Simulation summary

Calculations on zirconium niobium nitride (ZrNb2N3) [R32] with r²SCAN+D3(BJ)-ATM yield a volume of 11.0 Å³/atom.

Calculations on α-quartz O2Si (under 1.5 GPa) with non-SCC DFTB (tight binding) yield a volume of 11.7 Å³/atom. Experimentally, O2Si (P3221) at ambient pressure has a volume of 12.55 Å³/atom (diffraction).

Calculations on ZrNbGe2Sb2 [P4mm] (-3% biaxial strain in the (001) plane) with DFT-HSE06 yield a volume of 19.0 Å³/atom.

Calculations on 4H-Cu [P6_3/mmc] with r²SCAN+rVV10 yield a volume of 11.3 Å³/atom. As measured, Cu (Fm-3m) has a volume of 11.49 Å³/atom (180 K, diffraction).

With DFT (LDA), we obtain for Cd2SiTe4 [I-42m] a volume of 31.7 Å³/atom.

With WC, we obtain for MgIn2Se4 [I-42m] (-0.8% biaxial strain in the (110) plane) a volume of 27.4 Å³/atom.

Calculations on hafnium tantalum silicide (HfTaSi) [Ima2] with DFT-PBEsol yield a volume of 16.9 Å³/atom.

Calculations on Ga2MgSe2Te2 [C2] with DFT-r2SCAN yield a volume of 29.1 Å³/atom.

With DFT-r2SCAN, we obtain for HNaSZn [R-3m] a volume of 16.5 Å³/atom.

Calculations on Mg2In intermetallic [P-62m] with DFT-PBEsol yield a volume of 22.6 Å³/atom.

Calculations on ZrSnSSe3 [P3m1] with PET-MAD-S 1.6+D3(BJ) (machine-learned potential) yield a volume of 25.2 Å³/atom.

Calculations on Au3Cu [Pm-3m] with DFT-r2SCAN yield a volume of 16.1 Å³/atom. Measurements on it find a volume of 17.07 Å³/atom (diffraction).

With DFT-HSE06, we obtain for As2BaGeO8 [C2/m] (ε_biax = +1% in the (001) plane) a volume of 14.4 Å³/atom.

With GFN1-xTB (tight binding), we obtain for Al3AsP2 [Imm2] a volume of 21.4 Å³/atom.

With r²SCAN+SOC, we obtain for MgTiPtCu intermetallic [F-43m] a volume of 15.0 Å³/atom.

Calculations on BrLuMoO4 [P-1] (uniaxial strain ε = -0.8% along [001]) with DFT-r2SCAN yield a volume of 17.1 Å³/atom.

With DFT-r2SCAN, we obtain for lithium aluminum iodide (LiAlI4) [I-4] a volume of 41.3 Å³/atom.

Calculations on calcium tin sulfide (CaSnS2) [P4/mmm] with SCAN yield a volume of 23.8 Å³/atom.

Calculations on barium cadmium oxide (Ba3CdO4) [Cmmm] with MACE-MPA-0 (machine-learned potential) yield a volume of 20.2 Å³/atom.

Calculations on Ag2In2S3Se [C2] (ε_biax = +1% in the (001) plane) with SevenNet-l3i5 (machine-learned potential) yield a volume of 26.4 Å³/atom.

With DFT-PBEsol, we obtain for Ag4Ge2S5Te [Cm] a volume of 22.9 Å³/atom.

With DFT-r2SCAN, we obtain for TiO2(B) [C2/m] (+0.5% uniaxial strain along [010]) a volume of 11.9 Å³/atom. In experiments on unstrained TiO2 (P42/mnm), the volume is 10.41 Å³/atom (diffraction).

Calculations on B33 HfPt with DFT-r2SCAN yield a volume of 18.7 Å³/atom. In the lab, HfPt (Pm-3m) shows a volume of 16.85 Å³/atom (diffraction).

With DFT (LDA), we obtain for Zr2RuRh intermetallic [Fm-3m] a volume of 16.8 Å³/atom.

Calculations on GaIn5S3Se3 [P3m1] (ε_biax = +1.5% in the (0001) plane) with r²SCAN+D3(BJ) yield a volume of 27.6 Å³/atom.

With DFT-r2SCAN, we obtain for half-Heusler GePtTi [F-43m] (ε_biax = -0.8% in the (001) plane) a volume of 17.4 Å³/atom.

With DFT-PBEsol, we obtain for AsAuHLa [P3m1] a volume of 18.1 Å³/atom.

Calculations on ZrAuPdAl intermetallic [F-43m] with DFT-PBEsol yield a volume of 17.0 Å³/atom.

With r²SCAN+SOC, we obtain for calcium tin lead telluride (CaSnPbTe3) [Imm2] a volume of 33.5 Å³/atom.

Calculations on CdIn2S4 [I4/m] with BLYP yield a volume of 30.4 Å³/atom. In the lab, CdIn2S4 (Fd-3m) shows a volume of 22.48 Å³/atom (diffraction).

Calculations on nickel molybdenum fluoride (NiMoF6) [R-3] with MACE-MPA-0 (machine-learned potential) yield a volume of 14.3 Å³/atom.

With r²SCAN+D3(BJ), we obtain for sodium lithium indium telluride (NaLiIn2Te4) [I-4] a volume of 35.2 Å³/atom.